At the DFT-PBEsol level, B20 RuGe (P213) shows a shear modulus of 90 GPa and a Young's modulus of 234 GPa. At the DFT-r2SCAN level, hexagonal MnTe shows a shear modulus of 25 GPa and a Young's modulus of 65 GPa. When MnTe (F-43m) is measured, the Young's modulus is 34 GPa (film, nanoindentation on the). According to r²SCAN+rVV10, NbTa2Te6 (C2/m) has a shear modulus of 26 GPa and a Young's modulus of 65 GPa. At the r²SCAN+U level, ZnMnTi2O6 (R3) shows a shear modulus of 65 GPa and a Young's modulus of 175 GPa. At the DFT-r2SCAN level, ZnLiPS4 (I-4) shows a shear modulus of 17 GPa and a Young's modulus of 43 GPa. At the r²SCAN+U level, SrCu3Mn4O12 (Im-3) shows a shear modulus of 129 GPa and a Young's modulus of 322 GPa. According to r²SCAN+rVV10, (H3O)I (R3m) has a shear modulus of 5 GPa and a Young's modulus of 14 GPa. According to r²SCAN+U, Mn2NiTl2O6 (R-3) has a shear modulus of 23 GPa and a Young's modulus of 55 GPa. According to r²SCAN+rVV10, BeAg2SiTe4 (I-4) has a shear modulus of 20 GPa and a Young's modulus of 52 GPa. According to DFT-r2SCAN, elpasolite ScKCs2Cl6 (Fm-3m) has a shear modulus of 10 GPa and a Young's modulus of 25 GPa. At the DFT-r2SCAN level, Al3Ir2Sr (P6/mmm) shows a shear modulus of 53 GPa and a Young's modulus of 138 GPa. At the DFT-r2SCAN level, orthorhombic NaClO4 shows a shear modulus of 13 GPa and a Young's modulus of 33 GPa. At the DFT-r2SCAN level, forsterite (Mg2SiO4) shows a shear modulus of 84 GPa and a Young's modulus of 208 GPa. Experiment gives Mg2SiO4 (Pnma) a shear modulus of 80.3 GPa (forsterite) and a Young's modulus of 198 GPa (296 K, from the bulk modulus and Poisson's ratio measured by Chung). According to r²SCAN+U, V2ScO6 (Cm) has a shear modulus of 32.7 GPa and a Young's modulus of 80 GPa. At the r²SCAN+U level, CeSr2O4 (Pbam) shows a shear modulus of 50 GPa and a Young's modulus of 129 GPa. At the r²SCAN+rVV10 level, MgHgCd2S4 (I-42m) shows a shear modulus of 16 GPa and a Young's modulus of 45 GPa.